PBEsol+U predicts that rutile SnO2 [P42/mnm] has a volume of 12.2 Å³/atom. As measured, it has a volume of 11.92 Å³/atom (diffraction).
DFT-r2SCAN predicts that ZrCrN2 [P4/mmm] has a net magnetic moment of 0.78 μB/atom.
PET-MAD-S 1.6 (machine-learned potential) predicts that HfTaVC3 [C2/c] has a formation energy of -0.79 eV/atom.
DFT-PBEsol predicts that Ba2RuTaO6 [Fm-3m] has a volume of 13.1 Å³/atom.
HSEsol predicts that YScGa6N8 [C2/m] has a calculated band gap of 0.93 eV.
DFT-PBE predicts that tetragonal PbTiO3 [P4mm] (-0.8% uniaxial strain along [001]) has a calculated band gap of 1.91 eV.
DFT-PBEsol predicts that YInGeMoS8 [I-4m2] has a lattice constant a of 8.651 Å, a lattice constant c of 7.644 Å, a density of 3.650 g/cm³ and a mean distance to the nearest neighbour of 2.292 Å.
PET-OMat-S (machine-learned potential) predicts that ordered In0.375Ga0.5Al0.125As [Pm] (+1% biaxial strain in the (001) plane) has an energy relative to the unstrained cell of 1.721 meV/atom and a mean in-plane stress, positive in tension of 1.082 GPa.
PET-MAD-S 1.6 (machine-learned potential) predicts that TiTaPtZn [P4mm] has a volume of 15.9 Å³/atom.
DFT (LDA) predicts that ZrTiN2 [P-6m2] (+1.5% biaxial strain in the (0001) plane) has a volume of 10.5 Å³/atom.
optB88-vdW predicts that Al4PN3 [Cm] has a mean electron effective mass of 0.25 m_e.
DFT-PBEsol predicts that LiBaAs [P-6m2] (-2.4% biaxial strain in the (0001) plane) has a calculated smallest direct gap of 0.521 eV.
DFT-r2SCAN gives NiHg4 [Im-3m] (at 3 GPa) a density of states within about 0.2 eV of the Fermi level of 0.233 states/eV per atom.
PET-OMAD-S (machine-learned potential) gives CsPbCl3 [Pm-3m] (on the lattice of CsPbBr3) a lowest optical phonon at the zone centre (negative if imaginary) of -46.68 cm⁻¹.
PBE+D3(BJ) gives ReSSe [P-3m1] a density of 9.226 g/cm³, a mean distance to the nearest neighbour of 2.433 Å, a lattice constant a of 3.140 Å and a mean distance from the Re site to its 6 nearest neighbours of 2.470 Å.
DFT-r2SCAN predicts that Pb2SiSe4 [P21/c] (+3% uniaxial strain along [001], other dimensions held) has a mean distance to the nearest neighbour of 2.458 Å, a shortest distance from Se to its first shell of neighbours of 2.273 Å and a longest distance from Se to its first shell of neighbours of 2.293 Å.